First-principles data

Experimentally, MgZnO2 (alloy, P63mc) has a band gap of 4.5 eV (film). We ran DFT-r2SCAN on rhombohedral MgZnO2 (space group R-3m) and found that its theoretical smallest valence-to-conduction band gap at the same k-point is 2.945 eV.